Computed values

* LiNaS2 (P6_3/mmc): GGA-PBEsol (remark: without LO-TO splitting) highest zone-center phonon 414 cm-1
* N8PbSi5 (I-4): PET-OMat-S (machine-learned potential) (remark: without LO-TO splitting) highest zone-center phonon 983 cm-1
* CNNbZr (Pmm2): PET-OMat-S (machine-learned potential) (remark: without LO-TO splitting) highest zone-center phonon 567 cm-1
* GeSi (P6_3/mmc), -1.2% [11-20] uniaxial strain: GGA-PBEsol (remark: without LO-TO splitting) highest zone-center phonon 474 cm-1 [lab value: Si0.5Ge0.5 (diamond-type random alloy, Fd-3m): highest zone-centre phonon = 490 cm⁻¹ (film, 300 K, Raman scattering)]